Simulation summary

| crystal | measured | method | result |
|---|---|---|---|
| B1 hafnium carbide | a = 4.64 Å, density = 12.6 g/cm³ (298 K) | DFT (PBE) | lattice constant a 4.657 Å; crystal density 12.53 g/cc; average nearest-neighbor distance ⟨dNN⟩ 2.329 Å |
| α-NbPd₃ | volume = 14.90 Å³/atom (diffraction) | DFT (PBEsol) | V/N 15 Å3/atom |